First-principles data

[HSE06] YIn(BO3)2 (space group R-3): theoretical min. direct gap = 6.36 eV
[r²SCAN] CaF2 (calcium fluoride) (space group #225): theoretical min. direct gap = 8.29 eV; vs experiment: smallest direct gap 12.1 eV (far-UV reflectance)